{"formula": "GaBiO₃", "sg": "R3c", "xc": "r2SCAN", "V/N [Å³ per atom]": 12.2}
{"formula": "K2AgYI6", "sg": "R3", "xc": "PET-MAD-S 1.6 (machine-learned potential)", "c11 [GPa]": 22.52, "c12 [GPa]": 17.35, "c13 [GPa]": 10.22, "c33 [GPa]": 16.88, "c44 [GPa]": 2.15}
{"formula": "tantalum hemicarbide (Ta₂C)", "sg": "P3̄1m", "xc": "HSE06", "V/N [Å³ per atom]": 13.7, "measured": "Ta2C (P-3m1): volume 13.77 Å³/atom (293 K, diffraction)"}
{"formula": "ZrSi2", "sg": "Cmcm", "case": "at 9 GPa", "xc": "HSE06", "lowest optical-branch frequency at the BZ center (negative for an imaginary mode) [cm-1]": 176.5}
{"formula": "AlIn₃Sb₂As₂", "sg": "C2", "case": "external pressure of 0.5 GPa", "xc": "r2SCAN", "V/N [Å³ per atom]": 29.8}
{"formula": "gamma′-Ni3Al", "sg": "Pm-3m", "case": "+2% uniaxial strain along [001]", "xc": "optB86b-vdW", "lowest optical-branch frequency at the BZ center (negative for an imaginary mode) [cm-1]": 197.6}
{"formula": "Ga₃Cu₂La", "sg": "P6/mmm", "case": "-0.8% (101̄0) biaxial strain", "xc": "PET-OMat-S (machine-learned potential)", "V/N [Å³ per atom]": 17.5}
{"formula": "strontium metatantalate (SrTa₂O₆)", "sg": "C2/m", "case": "shear strain of +1.2% between the [100] and [010] directions", "xc": "r2SCAN", "static relative permittivity": 12.2, "measured": "unstrained SrTa2O6 (phase not stated): static permittivity 110"}
{"formula": "VBaSbO₆", "sg": "P312", "xc": "PBEsol", "remark": "doubtful: two programs disagree under PBEsol", "lowest optical-branch frequency at the BZ center (negative for an imaginary mode) [cm-1]": 10.18}
{"formula": "Y₂AsTe", "sg": "R3̄m", "xc": "RPA@r2SCAN", "heat of formation [eV per atom]": -1.72}
{"formula": "digallium pentatelluride (Ga₂Te₅)", "sg": "I4/m", "xc": "MS2", "calculated minimum direct energy gap [eV]": 1.250, "measured": "Ga2Te5 (I4/m): smallest direct gap 1.36 eV (film, optical absorption corrected for scattering)"}
{"formula": "YPtSb", "sg": "F-43m", "case": "-2.25% uniaxial strain along [111], other dimensions held", "xc": "PBEsol", "E(ε) − E(0) [meV per atom]": 7.922, "uniaxial tensile stress (negative in compression) [GPa]": -4.471}
{"formula": "Cd₂BeO₃", "sg": "Imm2", "xc": "r2SCAN", "heat of formation [eV per atom]": -1.64}
{"formula": "CuLaO₃", "sg": "R3̄c", "case": "+1.2% uniaxial deformation along [0001]", "xc": "AM05", "electronic density of states near the Fermi level (within about 0.2 eV) [states/eV per atom]": 0.276}
{"formula": "KRbCl₂", "sg": "Fm3̄m", "xc": "PBEsol", "bulk elastic modulus [GPa]": 21, "measured": "K0.5Rb0.5Cl (alloy, rock salt, Fm-3m): bulk modulus 16.9 GPa (300 K, adiabatic, from single-crystal constants, resonance)"}
{"formula": "InPdCa₂", "sg": "P4/mmm", "xc": "rev-vdW-DF2", "electronic density of states near the Fermi level (within about 0.2 eV) [states/eV per atom]": 0.487, "average band velocity magnitude at E_F [10⁵ m/s]": 6.592}
{"formula": "Sr₄BaTe₅", "sg": "C2/m", "xc": "PBEsol", "density [g/cm^3]": 5.028, "nearest-neighbor distance averaged over all atoms [Å]": 3.306, "lattice parameter a [Å]": 15.65, "b-axis length [Å]": 4.719, "unit-cell parameter c [Å]": 11.56, "β (conventional cell) [degrees]": 119.5}
{"formula": "Cs2LiAlF6", "sg": "P-3m1", "xc": "r2SCAN+D3(BJ)", "V/N [Å³ per atom]": 16.2}
{"formula": "Zr₂Hf₄Mg₃", "sg": "P1̄", "xc": "r2SCAN", "electronic density of states near the Fermi level (within about 0.2 eV) [states/eV per atom]": 0.503}
{"formula": "2H-CuScO₂", "case": "shear strain of +2.25% between the [0001] and [112̄0] directions", "xc": "PET-OMAD-S (machine-learned potential)", "E(ε) − E(0) [meV per atom]": 0.187, "shearing stress [GPa]": 0.323}
{"formula": "TaZrC", "sg": "R3m", "xc": "PBEsol", "electronic density of states near the Fermi level (within about 0.2 eV) [states/eV per atom]": 0.628, "average band velocity magnitude at E_F [10⁵ m/s]": 4.067, "modulus of rigidity (Hill average) [GPa]": 50.68, "isotropic Young's modulus in the Voigt–Reuss–Hill (VRH) scheme [GPa]": 139.3, "c11 [GPa]": 329.2, "c12 [GPa]": 113.4}
{"formula": "Al₂InN₃", "sg": "P3̄m1", "case": "external pressure of 9 GPa", "xc": "PET-MAD-S 1.6 (machine-learned potential)", "V/N [Å³ per atom]": 9.3}
{"formula": "AuAgCs₃I", "sg": "I4/mmm", "xc": "DSH", "calculated electronic band gap [eV]": 1.37}
{"formula": "A-lanthanum oxide", "case": "+1.6% (101̄0) biaxial strain", "xc": "rVV10", "V/N [Å³ per atom]": 17.1, "measured": "unstrained La2O3 (Ia-3): volume 18.62 Å³/atom (diffraction)"}